First-principles data

* NiCu3 (R-3m), +1% biaxial strain in the (0001) plane: r2SCAN density of states within about 0.2 eV of the Fermi level 0.514 states/eV per atom, mean Fermi velocity 5.525 10⁵ m/s
* Sc5InN6 (P4/mmm): vdW-DF-cx (remark: doubtful: the gap is so narrow that the bands may be crossed or inverted) theoretical smallest direct gap 0.103 eV
* Ti2Co2NiSi4 (P3m1, trigonal), biaxially strained by +1.5% in the (11-20) plane, cell otherwise fixed: PBEsol density of states within about 0.2 eV of the Fermi level 0.523 states/eV per atom, mean in-plane stress, positive in tension 5.189 GPa
* AsB3O6 (C2, monoclinic), uniaxial strain ∥ [001]: +1%: PBEsol volume 11.0 Å³/atom
* Hg2Zn2SeSTe2 (P3m1), +3% uniaxial strain along [0001]: PBEsol mean transverse strain -0.814 %
* Mn2FeCo (P4/mmm, tetragonal), uniaxial strain ∥ [001]: +1%: PBEsol mean transverse strain -0.387 %
* CaZrO3 (R-3, rhombohedral): HSE06@PBE theoretical band gap 6.76 eV
* K2AgF4 (C2/m, monoclinic): rev-vdW-DF2 (remark: doubtful) density of states within about 0.4 eV of the Fermi level 0.386 states/eV per atom
* Ge2ZrHfO6 (P4/mmm, tetragonal): PBE theoretical smallest direct gap 1.487 eV
* PdCuAuGe (F-43m), at 5 GPa: PBE volume 15.1 Å³/atom
* FeS (I-4m2): PET-OMat-S (machine-learned potential) volume 16.2 Å³/atom [expt.: FeS (P-62c): volume 15.10 Å³/atom (diffraction)]
* GeAs2S2Te2 (I-4m2, tetragonal), using the GeSb2S2Te2 cell parameters: PBEsol (remark: doubtful) density of states within about 0.2 eV of the Fermi level 0.356 states/eV per atom
* Ca3Ga (Fm-3m, cubic): PBEsol elastic constant C44 21.15 GPa, Poisson's ratio (Hill average) 0.286, longitudinal speed of sound in a polycrystal 3.986 km/s, transverse speed of sound in a polycrystal 2.182 km/s, elastic Debye temperature 235.6 K
* zinc-blende CdSe (F-43m): LDA volume 27.5 Å³/atom [expt.: CdSe (P63mc): volume 28.05 Å³/atom (diffraction)]
* PtPdSi2 (Pmn2_1, orthorhombic), uniaxial strain ∥ [100]: -0.5%: MACE-MPA-0 (machine-learned potential) volume 14.9 Å³/atom
* W3MoTeSe7 (Pm, monoclinic), (001) biaxial strain, ε = +3%: PBE+D3(BJ) volume 21.4 Å³/atom